Simulation summary

At the HSE06@PBE level, CdZnHf2O6 (space group R3) shows a calculated band gap E_g of 5.05 eV. According to DFT (LDA), ordered Sc0.5Ga0.5N (space group P-4m2) (+4.5% uniaxial strain along [100]) has a calculated band gap E_g of 1.95 eV. According to DFT-PBE, HfGeSi2N4O2 (space group P1) has a cell volume per atom of 13.9 Å^3/atom. At the DFT-PBEsol level, ordered CuBr0.5I0.5 (space group R3m) shows a calculated band gap E_g of 0.54 eV. At the DFT-PBEsol level, HfSiC2 (space group P6_3mc) shows a calculated minimum direct energy gap of 0.992 eV. At the DFT-r2SCAN level, tetragonal potassium metaniobate (-2.25% uniaxial strain along [110]) shows a cell volume per atom of 12.9 Å^3/atom. In experiments on unstrained KNbO3 (P4mm), the volume is 12.98 Å³/atom (diffraction). According to DFT-PBEsol, A15 triniobium germanide (remark: doubtful: the average over energy may be far from the value at the Fermi level itself, and can even change the other way) has a density of states within about 0.2 eV of the Fermi energy of 1.423 states/eV per atom. At the DFT-PBE level, dicalcium stannate (space group Pbam) (on the lattice of Ca2PbO4) (remark: doubtful) shows an orientationally averaged effective hole mass (harmonic average) of 2.097 m₀. At the PBE+U level, CrNi2O5 (space group Cmcm) shows a unit-cell parameter a of 3.787 Å, a lattice parameter b of 9.617 Å and a unit-cell edge length c of 9.573 Å. At the DFT (LDA) level, Ge2BiSb3S8 (space group Cm) (remark: doubtful: it relaxed to a cell whose proportions differ from the given one's by over 8%) shows a density of states within about 0.4 eV of the Fermi energy of 0.300 states/eV per atom. According to DFT-PBEsol, AgIn2F3 (space group P-3m1) has a cell volume per atom of 17.1 Å^3/atom. At the LAK level, an isolated sheet of AlInO3 shows an orientationally averaged effective hole mass (harmonic average) of 4.930 m₀. According to rev-vdW-DF2, W2Mo2SeTe7 (space group P3m1) (-3% biaxial strain in the (0001) plane, other dimensions held) has a mean nearest-neighbour (NN) spacing of 2.685 Å, a distance from molybdenum to the closest atom in its first coordination shell of 2.706 Å and a d_max from Mo to its first coordination shell of 2.709 Å. At the DFT-PBEsol level, Al6CuCo (space group P-6m2) (at 2.5 GPa) shows a cell volume per atom of 14.2 Å^3/atom. According to DFT-PBE, willemite-II Si3N4 (space group I-43d) has a lowest zone-center optical phonon frequency (negative if imaginary) of 277.1 cm⁻¹, an average electronic part of the relative permittivity of 4.692, a long-wavelength refractive index n_∞ averaged over polarisation directions of 2.166 and a refractive index difference n_e − n_o of 0.000. In the lab, Si3N4 (amorphous) shows an electronic permittivity of 3.8. In the lab, Si3N4 (phase not stated) shows a refractive index of 2.03 (at 589 nm). According to r²SCAN+D3(BJ), MoSeTe (space group P-6m2) (-1.5% biaxial strain in the (0001) plane) has an E_strain of 6.239 meV per atom and a mean in-plane stress (negative in compression) of -2.996 GPa. According to PBE0, zinc-blende boron monophosphide (space group F-43m) (-4.5% biaxial strain in the (111) plane) has a calculated minimum direct energy gap of 4.133 eV. When BP (F-43m) is measured, the smallest direct gap is 4.25 eV (film, photo- and electroreflectance). According to PET-MAD-S 1.6 (machine-learned potential), AlRu3 (space group Immm) (remark: without LO-TO splitting) has a top zone-centre optical mode of 389 cm⁻¹. According to DFT-PBE, Co6BP (space group C2) has a maximum local spin moment of 1.380 μ_B. According to PET-OMat-S (machine-learned potential), Cu2BiBr (space group P-6m2) has a cell volume per atom of 21.1 Å^3/atom. At the PET-OMAD-S (machine-learned potential) level, Nb2CN (space group P4/mmm) shows an energy difference ΔE with respect to the P4/nmm ordered configuration of 5.093 meV per atom. At the DFT-HSE06 level, GeSnO3 (space group Pm-3m) shows a calculated band gap E_g of 3.03 eV. According to DFT (LDA), ordered Hf0.5Zr0.5SiO4 (space group Amm2) has an orientationally averaged effective hole mass (harmonic average) of 1.448 m₀. According to PBE+D3(BJ), tungsten(IV) sulfide (space group P6_3/mmc) (-2% biaxial strain in the (0001) plane) has a lowest zone-center optical phonon frequency (negative if imaginary) of 30.69 cm⁻¹, an average electronic part of the relative permittivity of 11.52, a long-wavelength refractive index n_∞ averaged over polarisation directions of 3.394 and a refractive index difference n_e − n_o of -1.082. Experimentally, WS2 (P63/mmc) has a size of the birefringence of 1.31 (roughly, optically negative, for light of 1,550 nm, by spectroscopic ellipsometry, on exfoliated multilayer flakes). Experimentally, unstrained WS2 (3R, R3m) has an electronic permittivity of 6.8 (along c, from reflectance at 0.83 um, at liquid-nitrogen temperature). Experimentally, unstrained WS2 (layered, uniaxial, P63/mmc) has a refractive index of 2.44 (at 1550 nm, along c, spectroscopic ellipsometry).